DFT results

crystal  space group  method  V/N [A^3/atom]  observed
Ga4O5  P21  r2SCAN  14  -
SrY3HfN5  P21/m  r2SCAN  15  -
Ta3CoB4  P-6m2  r2SCAN  11  -
In2SnO5  P-1  r2SCAN+rVV10  12  -
CoRhBi  P4/nmm  r2SCAN+rVV10  17  -
NiTa2NbN4  Pnnm  r2SCAN  10  -
LaHfNbO5  P2/c  r2SCAN  14  -
CoSn  P63/mmc  r2SCAN  17  -
RhAu3Sb2  P21/c  r2SCAN+rVV10  20  -
Ba3RuP3  P4/nmm  r2SCAN  31  -
RbFeF4  Pmmn  r2SCAN+U  15  RbFeF4 (Pbcm): volume = 15.30 Å³/atom (diffraction)
ScRuMoO6  Cmm2  r2SCAN  11  -